Simulation summary

trigonal W2MoTe6 (P3m1), neutral tellurium monovacancy (V_Te) (site 1 of 6), periodic cell with 36 atoms / GW (G0W0 from r2SCAN) / computed widest gap near the Fermi level 0.648 eV / computed gap between filled and empty levels 0.648 eV
monoclinic Ge2Sb4SeTe7 (Cm) / PBE0 / computed widest gap near the Fermi level 0.610 eV / computed gap between filled and empty levels 0.610 eV
InSbSe3, 2D sheet / mTASK / computed widest gap near the Fermi level 1.547 eV / computed gap between filled and empty levels 1.547 eV
chalcopyrite zinc silicon arsenide (I-42d), substitutional hafnium impurity at the zinc site (Hf_Zn), 25% Hf doping / DD-PBE0 (remark: doubtful: a hybrid seldom loses a moment, so this one has probably kept a false state from its start) / computed widest gap near the Fermi level 0.984 eV / computed gap between filled and empty levels 0.000 eV / net spin moment of the cell 0.000 μB / largest spin moment on one atom 0.002 μB [measured: undoped ZnSiAs2 (I-42d): band gap = 1.7 eV]